monticellite (calcium magnesium orthosilicate) by r2SCAN → volume 12.1 Å³/atom; vs lab value: volume 12.24 Å³/atom (diffraction)
Ti3Zn2Ga [Cmmm] by r2SCAN → density 6.16 g/cm³, energy above competing phases 12 meV/atom, cohesive energy 3.67 eV/atom, states at Fermi level 0.43 per eV per atom
Fe13Zn3 [Pm-3m] by r2SCAN → net magnetic moment 2.10 μB/atom
tetragonal Ni2Fe3 [P4/mmm, No. 123], (100) facet by r2SCAN → surface energy 2.56 J/m2
NpNiRu [Imma] by r2SCAN → volume 16.1 Å³/atom
rhombohedral Tl3AsS3 [R3m, No. 160] by Slack's formula on r2SCAN+rVV10's elastic constants → lattice thermal conductivity at 300 K by Slack's formula 0.526 W/(m K)
rhombohedral ordered Mg0.5Hg0.5Te [R3m, No. 160], temperature: 300 by Boltzmann equation in the hybrid HSE06 → mean lattice thermal conductivity at 300 K by the Boltzmann equation in HSE06 2.49 W/(m K), lattice thermal conductivity in its worst direction at 300 K by the Boltzmann equation in HSE06 1.99 W/(m K), ratio of the best direction's lattice thermal conductivity to the worst's at 300 K by the Boltzmann equation in HSE06 1.37, mean width of the phonons, as a share of their frequency, at 300 K by the Boltzmann equation in HSE06 4.00 %
tetragonal Ba2OTe [P4/nmm, No. 129] by HSEsol → static dielectric constant 11.5
monoclinic Ni2LiH3P4O14 [Cc, No. 9] by r2SCAN+U → shear modulus 41 GPa, Young's modulus 101 GPa
orthorhombic ZrIr2Si [Cmcm, No. 63], (010) facet by r2SCAN → surface energy 2.37 J/m2
Sr10Fe10O29 [Pmmm] by r2SCAN+U, quasi-harmonic to first order → thermal expansion along c at 300 K by r2SCAN+U 12.5 10⁻⁶/K
monoclinic TiGd4O4Se4 [C2/m, No. 12] by r2SCAN → bulk modulus 78 GPa
rocksalt strontium polonide by HSE06 → calculated band gap 2.25 eV
Ti2CuGe4 [Cmcm], (131) surface by r2SCAN → work function 4.48 eV
antiperovskite ZnMn3N by r2SCAN → density 6.59 g/cm³, energy above competing phases -19 meV/atom, states at Fermi level 0.54 per eV per atom
Nd2Zn6Ge3 [P-62m], (21-31) surface by r2SCAN → surface energy 1.11 J/m2
monoclinic Ti3Pb2O8 [C2/m, No. 12] by HSE06 → calculated least direct gap 3.00 eV
rhombohedral BiSb3Te6 [R3m, No. 160] by phonons at Γ and the response to a field (r2SCAN+rVV10) → static permittivity, as AMSET was given it 129.8, polar phonon's effective energy 17 meV
D0a AlCu3 by phonons alone in r2SCAN, at 300 K → mean free path of electrons at 300 K in r2SCAN, with any correction for spin-orbit coupling 19.3 nm, phonon-limited resistivity at 300 K 4.41 μΩ cm
calcio-olivine (dicalcium silicate) by HSE06 → net magnetic moment 0.00 μB/atom
orthorhombic PbCaBa [Pnma, No. 62] by r2SCAN+rVV10 → volume 38.2 Å³/atom
Ag2CdGeSe4 [I-4], temperature: 600, bands: hse06, carriers: electrons, doping: 19 by strained cells' levels (r2SCAN, without spin-orbit coupling) → electrons' deformation potential 4.4 eV
tetragonal ordered MgTe0.8S0.2 [I-4m2, No. 119], gap: G0W0, wavelength: 589, thickness: 500 by r2SCAN with independent particles and G0W0's gap → spread of the onset of absorption between polarisations 0.14 eV, absorption coefficient at 589 nm 0.00 per μm, limiting solar efficiency of a film 500 nm thick 0.0 %, electronic permittivity by independent particles 4.50, Abbe number 20.0
MgZn3O4 [P3m1] by r2SCAN → volume 11.8 Å³/atom